Formula  Symmetry  System  Theory  Remark  Result  measured
KTlAl2F8  Cmmm, No. 65  ε_biax = -1% in the (001) plane  PBEsol  -  lattice constant a 7.106 Å; lattice constant b 7.107 Å; lattice constant c 6.288 Å; density 4.700 g/cm³; mean distance to the nearest neighbour 1.976 Å; shortest distance from K to its first shell of neighbours 2.856 Å  -
CrFeCl4  Cm, No. 8  ε_biax = -1.2% in the (001) plane  LDA  -  net moment 1.31 μB/atom  -
Cr2Mn2O7  Fdd2, No. 43  -  PBE+U  -  largest spin moment on one atom 4.100 μB  -
ScBiO3  R3c, No. 161  -  LDA  doubtful: it includes the strain energy of another functional's geometry  energy of formation -2.82 eV/atom  -
ordered In2.5Al0.5N2P  Cm, No. 8  -  MACE-MPA-0+D3(BJ) (machine-learned potential)  -  elastic Debye temperature 315.9 K  -
Lu2Ni3Si5  Ibam, No. 72  [010] axis strained uniaxially by +2%  PBE  -  lattice constant a 9.483 Å; lattice constant b 11.17 Å; lattice constant c 5.586 Å; density 7.481 g/cm³; mean distance to the nearest neighbour 2.392 Å; shortest distance from Si to its first shell of neighbours 2.238 Å  Lu2Ni3Si5 (Ibam): a = 9.604, b = 11.014, c = 5.512 Å (powder, X-ray diffraction, on the paper's own axes)
MgAgP  Pnma, No. 62  -  PBE  -  longest distance from P to its first shell of neighbours 2.989 Å  -
AgIn  P-6m2  -1% biaxial strain in the (11-20) plane  PBE  -  volume 21.3 Å³/atom  -
SiC  P63/mmc  -  PBE+D3(BJ)  -  volume 8.3 Å³/atom  SiC (R3m): volume = 10.36 Å³/atom (diffraction)
hcp Cu  -  [11-20] axis strained uniaxially by +1%  GFN1-xTB (tight binding)  -  energy relative to the unstrained cell 0.110 meV/atom; uniaxial stress, positive in tension 0.541 GPa  -
Ca3MnAl9Si5  P-62m, No. 189  -  PBE  -  volume 18.2 Å³/atom  -
ZrPb2O  Cmmm  -  AM05  -  density of states within about 0.2 eV of the Fermi level 0.621 states/eV per atom  -
TiMoS2Se2  P3m1, No. 156  -  PBE+D3(BJ)  -  density 5.327 g/cm³; mean distance to the nearest neighbour 2.463 Å; lattice constant a 3.280 Å; lattice constant c 24.49 Å; mean distance from the Ti site to its 6 nearest neighbours 2.496 Å  -
TiSiO4  Cmmm, No. 65  -  PBEsol  -  volume 9.1 Å³/atom  -
Y3CdAlS7  P63, No. 173  ε_biax = -0.75% in the (0001) plane  PBE  -  mean electron mass 0.56 m_e  -
In2SbCl  P-6m2, No. 187  -  LDA  -  density of states within about 0.2 eV of the Fermi level 0.299 states/eV per atom  -
ordered AlAs0.5Sb0.5  R3m, No. 160  +4.5% shear deformation between [1-100] and [0001]  LDA  -  mean distance to the nearest neighbour 2.499 Å; shortest distance from Al to its first shell of neighbours 2.450 Å; longest distance from Al to its first shell of neighbours 2.646 Å  -
CdSnSb2  R3m  -3% biaxial strain in the (0001) plane  revTPSS  -  calculated band gap 0.00 eV  -
PtBi  Pm-3m, No. 221  -  PBEsol  -  bulk modulus 131 GPa  -
ordered MoS0.5Te1.5  Imm2, No. 44  ε_biax = +0.5% in the (010) plane  HSE06  -  calculated band gap 0.89 eV  -
WMoTe4  Pm  -  LDA  -  energy of formation -0.14 eV/atom  -
monoclinic Na2CO3  -  ε_biax = +3.6% in the (100) plane  revPBE+D3(BJ)  -  mean electron mass 0.63 m_e  -
CrSb2  Fdd2, No. 43  ε_biax = -3% in the (010) plane  PBE  -  lattice constant a 11.69 Å; lattice constant b 14.05 Å; lattice constant c 6.444 Å; density 7.419 g/cm³; mean distance to the nearest neighbour 2.659 Å; shortest distance from Sb to its first shell of neighbours 2.658 Å  unstrained CrSb2 (loellingite, Pnnm): density = 7.25 g/cm³ (80 K)
TaMo3S8  P-6m2, No. 187  [0001] axis strained uniaxially by +1.5%  r2SCAN+D3(BJ)  -  lattice constant a 3.208 Å; lattice constant c 24.95 Å; density 5.418 g/cm³; mean distance to the nearest neighbour 2.418 Å; shortest distance from S to its first shell of neighbours 2.410 Å; longest distance from S to its first shell of neighbours 2.440 Å  -